PBE gives the (010) surface of Ge5SSeTe3 in Cm (8.2 Å film) an average nearest-neighbour interatomic distance of 2.630 angstrom, a separation of the film's two opposite outermost atomic planes of 6.563 angstrom and a minimum atomic pair distance r_min of 2.381 angstrom.
PBE+D3(BJ) gives a freestanding sheet of monoclinic ordered In0.75Ga0.25Se in Pm (2 layers) an electron band mass of 0.15 m_0.
r2SCAN predicts that orthorhombic Ag3PS4 in Pmn21 has an a-axis length of 7.617 angstrom, a b of 6.933 angstrom, a lattice parameter c of 6.455 angstrom, a ρ of 4.703 g/cm³, an average nearest-neighbour interatomic distance of 2.228 angstrom and a minimum atomic pair distance r_min of 2.042 angstrom. In experiments on it, a = 7.638, b = 6.853, c = 6.498 Å (single crystal, 296 K, single-crystal XRD, on the paper's own axes).
PBEsol gives a substitutional phosphorus impurity at the selenium site in orthorhombic ordered SnS1.5Se0.5 in Ima2 (1 in 4) (remark: doubtful) a cell spin magnetic moment of 0.328 μ_B and a maximum atom-resolved spin moment of 0.079 μ_B.
r2SCAN+rVV10 gives the (11-20) surface of InGaTe2 in R-3m (8.5 Å film) an E_vac − E_F of 4.8 eV.
PBE predicts that the (11-20) surface of rhombohedral TaSiC2 in R3m (8.0 Å film) has an E_vac − E_F of 4.2 eV.
PBEsol predicts that In in I4/mmm has a V/N of 26 Å³ per atom. Measurements on it find a volume of 25.49 Å³/atom (diffraction).
r2SCAN predicts that monoclinic ordered Ba0.5Sr0.5Si2 in P2/m has a density of states within about 0.4 eV of the Fermi energy of 0.251 states/eV per atom.